Computed values

Within HSE06, cesium silver indium chloride double perovskite (remark: without LO-TO splitting) is found to have a highest zone-center phonon of 281 cm⁻¹. In experiments on Cs2AgInCl6 (Fm-3m), the highest zone-centre phonon is 298 cm⁻¹ (powder, Raman spectroscopy).

Within MACE-MPA-0 (machine-learned potential), tetragonal K2SrMgBi2 (P-4m2) is found to have an elastic constant C44 of 7.29 GPa, a Poisson's ratio (Hill average) of 0.289, a longitudinal speed of sound in a polycrystal of 2.672 km/s, a transverse speed of sound in a polycrystal of 1.455 km/s and an elastic Debye temperature of 142.2 K.

Within r²SCAN+D3(BJ), orthorhombic KLaSn2O6 (Imm2) is found to have a lowest optical phonon at the zone centre (negative if imaginary) of -79.22 cm⁻¹, a mean electronic relative permittivity of 4.218 and a long-wavelength refractive index (mean over directions) of 2.054.

monoclinic Au2CS3 (P21/m) was studied in r²SCAN+D3(BJ), where its mean distance from the Au site to its 5 nearest neighbours equals 2.785 Å.

Within TPSS, antifluorite sodium selenide is found to have a volume of 27 Å³ per atom. In the lab, it shows a volume of 26.31 Å³/atom (diffraction).

Within PBEsol, MgZnCd2Te4 (Cm) is found to have a volume of 32 Å³ per atom.

rhombohedral W4Mo3 (R-3m) was studied in MACE-MPA-0 (machine-learned potential), where its shear modulus (Hill average) equals 139.0 GPa, its Young's modulus (Hill average) equals 367.5 GPa, its elastic constant C11 equals 520.4 GPa, its elastic constant C12 equals 244.1 GPa, its elastic constant C13 equals 263.7 GPa and its elastic constant C33 equals 510.6 GPa.

rhombohedral cesium hexafluoroaurate (R-3m) was studied in LDA, where its volume equals 16 Å³ per atom.

tetragonal Sc4RuAg3 (P4/mmm) was studied in r²SCAN+SOC, where its volume equals 19 Å³ per atom.

Within CHGNet 0.3.0 (machine-learned potential), AlB2-type magnesium diboride (P6/mmm) (+4.5% shear deformation between [1-100] and [11-20]) is found to have an energy relative to the unstrained cell of 3.478 meV/atom and a shear stress of 2.718 GPa.

Cu2SiS3 (Imm2) was studied in r2SCAN (remark: without LO-TO splitting), where its highest zone-center phonon equals 557 cm⁻¹.

tetragonal Rb2CdF2I2 (I4/mmm) was studied in mBJ, where its calculated band gap equals 4.2 eV.

Within PBEsol, tetragonal gallium arsenate (I-4) (remark: without LO-TO splitting) is found to have a highest zone-center phonon of 883 cm⁻¹.

orthorhombic AlPd2Ga (Cmcm) was studied in r²SCAN+SOC, where its formation energy equals -0.7 eV per atom.

ilmenite-type zinc metasilicate (at a pressure of 10 GPa) was studied in r2SCAN, where its lowest optical phonon at the zone centre (negative if imaginary) equals 165.3 cm⁻¹, its mean electronic relative permittivity equals 3.491, its long-wavelength refractive index (mean over directions) equals 1.869 and its birefringence (extraordinary less ordinary index) equals 0.016. In the lab, ZnSiO3 (amorphous) at ambient pressure shows a refractive index of 1.65 (at 589 nm).

Within PET-MAD-S 1.6 (machine-learned potential), cubic Hf2CuGa (Fm-3m) is found to have a bulk modulus of 122 GPa.

Within SOGGA, monoclinic C2H6Zn (P21/c) (at a pressure of 2 GPa) is found to have a calculated smallest direct gap of 4.343 eV.

rhombohedral Rb3NbSeTe3 (R3m) was studied in r2SCAN, where its static dielectric constant equals 8.

Within HSE06, ilmenite-type lithium niobate (R-3) is found to have a formation energy of -2.7 eV per atom. As measured, LiNbO3 (rhombohedral, R3c) has a formation enthalpy of -2.782 eV/atom (powder, 298 K, oxide melt solution calorimetry with thermochemical cycle).

Within HSE06, tetragonal ScAlN2 (P-4m2) (+2% (110) biaxial strain) is found to have a calculated smallest direct gap of 4.255 eV.

Within PET-OMat-S (machine-learned potential), orthorhombic CdZn2Te3 (C2221) is found to have a formation energy of -0.5 eV per atom.

monoclinic Sr5CaO6 (C2/m) was studied in PBEsol, where its transverse speed of sound in a polycrystal equals 3.549 km/s and its elastic Debye temperature equals 462.2 K.

Within r2SCAN, rhombohedral Hg4SSe2Te (R3m) (remark: without LO-TO splitting) is found to have a highest zone-center phonon of 241 cm⁻¹.

Within PET-OMAD-S (machine-learned potential), Cd2HgZnTe4 (Amm2) is found to have a formation energy of -0.3 eV per atom.

Within PBEsol, tetragonal BaPdGeSi2 (I4mm) is found to have an elastic constant C33 of 135.6 GPa, an elastic constant C44 of 56.97 GPa, a Drude plasma energy (mean over directions) of 4.793 eV, a Drude plasma energy (in the basal plane) of 5.298 eV, a Drude plasma energy (along c) of 3.577 eV and a resistivity times mean free path, ρλ (mean over directions) of 16.52 10⁻¹⁶ Ω m².

Within DSH, monoclinic Li2Ba2ZrS5 (C2/m) (-1% (001) biaxial strain) is found to have a calculated smallest direct gap of 2.784 eV.

trigonal Al6AsN5 (P31m) was studied in PBEsol, where its mean electronic relative permittivity equals 5.879, its mean lattice thermal conductivity at 300 K equals 44.44 W/(m K), its lattice thermal conductivity across the c axis at 300 K equals 42.94 W/(m K), its lattice thermal conductivity along the c axis at 300 K equals 47.43 W/(m K), its mean lattice thermal conductivity at 300 K with a single isotope of each element equals 44.45 W/(m K) and its long-wavelength refractive index (mean over directions) equals 2.425.

Na2Ga2O2SSe (Pm) was studied in LDA, where its electron effective mass equals 0.24 electron masses.

tetragonal Ga4SnSb2Te (I-42m) (at a pressure of 4 GPa) was studied in LDA, where its volume equals 26 Å³ per atom.

Within HSE06, monoclinic NaZrO3 (C2/m) is found to have a highest zone-centre vibration of the computed cell of 1019 cm⁻¹.

orthorhombic hafnium oxide (Pnma) was studied in r2SCAN (remark: doubtful: two programs disagree under PBEsol), where its formation energy equals -3.8 eV per atom. In the lab, HfO2 (monoclinic, P21/c) shows a formation enthalpy of -1113 kJ/mol (298 K).

cubic HfTiRu2 (Fm-3m) (+2.4% (001) biaxial strain) was studied in HSE06, where its volume equals 16 Å³ per atom.